According to r2SCAN+U, VP2O7 in Pbca has a ΔEf of -2.43 eV/atom.
According to r2SCAN meta-GGA, Zr2TiO6 in Pc has a ΔEf of -3.59 eV/atom.
According to r2SCAN meta-GGA, GdV in C2/c has a ΔEf of 0.05 eV/atom.
At the r2SCAN+rVV10 level, MnIrGe in P63/mmc shows a ΔEf of -0.36 eV/atom.
According to r2SCAN meta-GGA, MgB2O4 in C2/c has a ΔEf of -2.72 eV/atom.
At the r2SCAN meta-GGA level, Ag2Ir2O5 in Cm shows a ΔEf of -0.65 eV/atom.
At the r2SCAN meta-GGA level, ZnScNb2N5 in C2/m shows a ΔEf of -1.09 eV/atom.
At the r2SCAN meta-GGA level, Zn2O in I-4m2 shows a ΔEf of -0.81 eV/atom.
According to r2SCAN meta-GGA, TiTa2Fe2GeC3 in P4/mmm has a ΔEf of -0.52 eV/atom.
At the r2SCAN+rVV10 level, Zn2InO4 in P-1 shows a ΔEf of -1.58 eV/atom.
According to r2SCAN meta-GGA, GaNbO3 in Cm has a ΔEf of -2.35 eV/atom.
According to r2SCAN+rVV10, CoGaSe3 in Cmc21 has a ΔEf of -0.45 eV/atom.
At the r2SCAN meta-GGA level, PtHfIrO6 in Pm shows a ΔEf of -1.72 eV/atom.
According to r2SCAN+rVV10, CuSbAs2 in I-42d has a ΔEf of 0.06 eV/atom.
At the r2SCAN meta-GGA level, Hf4CrFeAl6 in P-3m1 shows a ΔEf of -0.44 eV/atom.
At the r2SCAN+U level, NaMnFeO3 in P1 shows a ΔEf of -1.77 eV/atom.
At the r2SCAN meta-GGA level, SrCu3SbO5 in P2221 shows a ΔEf of -1.44 eV/atom.
According to r2SCAN+rVV10, Ru2Pd3Sb5 in P212121 (no spin) has a ΔEf of -0.32 eV/atom.
According to r2SCAN meta-GGA, Ta2Fe3Ge in P63/mmc has a ΔEf of -0.24 eV/atom.
At the r2SCAN meta-GGA level, Sr3La2As4 in Pnma (NM calculation) shows a ΔEf of -1.52 eV/atom.
According to r2SCAN+rVV10, Ti3NbAs5 in Cm has a ΔEf of -0.89 eV/atom.
At the r2SCAN meta-GGA level, CaCdSe2 in Pnma shows a ΔEf of -1.46 eV/atom.
At the r2SCAN meta-GGA level, MnP in P63/mmc shows a ΔEf of -0.56 eV/atom. Experimentally, MnP (Pnma) has a formation enthalpy of -103.9 kJ/mol (powder).
At the r2SCAN+U level, MnGeBO5 in Pnma shows a ΔEf of -2.13 eV/atom.